Calculated properties

Calculations on Ga5AlSb6 (P31m, no. 157) with PET-OMat-S (machine-learned potential) yield an elastic stiffness constant C44 of 23.96 GPa, a Poisson's ratio (Voigt–Reuss–Hill average) of 0.242, an empirically estimated Vickers hardness of 4.165 GPa, a longitudinal wave speed cL in a polycrystal of 3.992 km s⁻¹, a vt (polycrystal) of 2.328 km s⁻¹ and an elastic Debye temperature θD of 247.2 K. Calculations on GaN (Fm-3m, no. 225) (at the lattice parameters of ScN) with LDA yield a calculated band gap Eg of 0.00 eV. Experimentally, unstrained GaN (P63mc) has a band gap of 3.4 eV (bulk). Calculations on CoPt (P4/mmm, no. 123) (at the lattice parameters of PdPt) with PBE yield a near-Fermi-level density of states (DOS, window half-width ≈ 0.2 eV) of 1.223 states/eV per atom, an average Fermi velocity of 3.345 10⁵ m/s, a spin polarisation in the vicinity of the Fermi level of -67.89 % and a largest on-site spin moment of 2.028 μ_B. When CoPt (P4/mmm) is measured, the ordered moment is 1.7 μB (for Co, on a powder). With PBE, we obtain for AlGaP2 (P3m1, no. 156) (ε_biax = +1% in the (0001) plane) a cell length a of 3.920 Å, a unit-cell parameter c of 6.360 Å, a ρ_calc of 3.112 g/cm^3, a mean distance to the closest neighbouring atom of 2.393 Å, a smallest first-neighbour distance of aluminum of 2.392 Å and a largest Al–ligand distance in the first coordination shell of 2.392 Å. With WC, we obtain for phenacite-type Ge3N4 (starting from the P63 structure) (remark: doubtful: it includes the strain energy of another functional's geometry) a ΔE relative to P63/m of -0.03 meV atom⁻¹. With revTPSS, we obtain for PtSn4 (Ccce, no. 68) a formation energy per atom of -0.40 eV/atom. With PBE, we obtain for TiIrO4 (Cmmm, no. 65) (remark: doubtful: it includes the strain energy of another functional's geometry) a formation energy per atom of -1.85 eV/atom. With revPBE, we obtain for ScYAl2O6 (P4/mmm) a calculated band gap Eg of 1.86 eV. Calculations on a sheet of Bi5SbSe9 with PBEsol yield a formation energy per atom of -0.34 eV/atom. With r2SCAN+D3(BJ), we obtain for ZrSnS3Se (P3m1, no. 156) (ε_biax = -0.75% in the (0001) plane) a conduction-band effective mass of 0.55 m0. Calculations on WAsSe4 (I41/a, no. 88) with PBE (remark: doubtful: it includes the strain energy of another functional's geometry) yield a formation energy per atom of 0.10 eV/atom. Calculations on LaAgSTe (P21/c, no. 14) (ε_biax = +1.6% in the (010) plane) with LDA yield a strain energy per atom of 4.095 meV atom⁻¹ and an average of the two in-plane principal stresses (tension taken as positive) of 1.651 GPa. With LDA, we obtain for Ni6GeSi (P4/mmm, no. 123) (ε_biax = +2% in the (001) plane) (remark: doubtful: the average over energy may be far from the value at the Fermi level itself, and can even change the other way) a near-Fermi-level density of states (DOS, window half-width ≈ 0.2 eV) of 0.464 states/eV per atom. With PBEsol, we obtain for In2Al2AsSb3 (Pmm2, no. 25) (ε_biax = -0.8% in the (100) plane) a cell length a of 4.430 Å, a unit-cell parameter b of 4.390 Å, a unit-cell parameter c of 12.27 Å, a ρ_calc of 5.038 g/cm^3, a mean distance to the closest neighbouring atom of 2.642 Å and a smallest first-neighbour distance of indium of 2.657 Å. Calculations on WMo3Te8 (P-6m2, no. 187) with PBE+SOC yield a calculated lowest direct band-gap energy E_dir of 0.704 eV. Calculations on LiCo2O4 (Imma, no. 74) with PBEsol (remark: not the ground state) yield a ρ_calc of 5.006 g/cm^3, a mean distance to the closest neighbouring atom of 1.836 Å, a cell length a of 5.579 Å, a unit-cell parameter b of 5.630 Å, a unit-cell parameter c of 7.976 Å and a d_avg (Co site to first-shell neighbours) of 1.851 Å.